First-principles data

CoCu<sub>3</sub> [R-3m] | MACE-MPA-0 (machine-learned potential) | Hill shear modulus: 55.02 GPa | polycrystalline Young's modulus (Hill): 145.9 GPa | stiffness matrix element C11: 246.9 GPa | stiffness matrix element C12: 108.3 GPa | stiffness matrix element C13: 74.36 GPa | stiffness matrix element C33: 247.0 GPa
HfSi<sub>4</sub>Ti<sub>2</sub>Zr [Pm], +3% (010) biaxial strain, out-of-plane dimension fixed | SevenNet-l3i5 (machine-learned potential) | total energy per atom referenced to zero strain: 27.64 meV atom⁻¹ | mean in-plane stress (negative in compression): 8.401 GPa
As<sub>4</sub>Fe [C2/c], +1.5% (100) biaxial strain | SevenNet-l3i5 (machine-learned potential) | atomic volume: 19 Å³ per atom
Fe<sub>6</sub>Ge<sub>3</sub>LuSi<sub>3</sub> [P-6m2], uniaxially strained by +2.4% along [0001] | SevenNet-l3i5 (machine-learned potential) | total energy per atom referenced to zero strain: 7.741 meV atom⁻¹ | uniaxial tensile stress (negative in compression): 7.698 GPa
Na3SbNi2O6 [C2/m] | PBE+U | lattice parameter along the a axis: 5.368 Å | length of lattice vector b: 9.293 Å | length of lattice vector c: 5.691 Å | angle β between the conventional lattice vectors a and c: 108.3 °
TaNbMo2P4 [Amm2], -1.5% biaxial strain in the (001) plane | r²SCAN | longest Nb bond length in the first coordination shell: 2.519 Å | (001) out-of-plane strain: 1.267 %
Co [Fm-3m] | GGA-PBEsol | density of states within about 0.2 eV of the Fermi energy: 1.141 states/eV per atom | average band velocity magnitude at E<sub>F</sub>: 3.756 10⁵ m/s | spin polarisation near the Fermi level: -73.13 % | largest single-site spin moment (m<sub>max</sub>): 1.665 μ_B; vs measured: Co (cubic close-packed (fcc), nanocrystalline, Fm-3m): ordered moment 1.8 μB (film, 21.6 nm, for Co, 300 K, SQUID magnetometry)
Co<sub>2</sub>Ni<sub>3</sub>Si<sub>10</sub> [Immm], uniaxially strained by +1.5% along [100] | r²SCAN | atomic volume: 13 Å³ per atom
Cr3Fe3Ir2 [P-6m2] | LDA | ΔH<sub>f</sub>: -0.1 eV/atom
GaN, sheet | GGA-PBEsol | calculated bandgap energy: 2.4 eV
monoclinic O<sub>2</sub>Zr | GGA-PBEsol | atomic volume: 12 Å³ per atom; vs measured: volume 11.74 Å³/atom (diffraction)
Ag<sub>3</sub>FeNa<sub>3</sub>O<sub>4</sub> [P6<sub>3</sub>mc] | PBE+U | lattice parameter along the a axis: 9.117 Å | length of lattice vector c: 5.456 Å
LiNbMoO6 [R3] | GGA-PBE | calculated bandgap energy: 2.6 eV
Ti4Cr2AlSn [R-3m] | SevenNet-l3i5 (machine-learned potential) | ΔH<sub>f</sub>: -0.2 eV/atom
CsCl-type CdLa | GGA-PBEsol | bulk modulus K: 50 GPa
ZnSnF6 [Pm], -1.5% biaxial strain in the (100) plane | GGA-PBE | longest Zn bond length in the first coordination shell: 2.091 Å | (100) out-of-plane strain: 0.369 %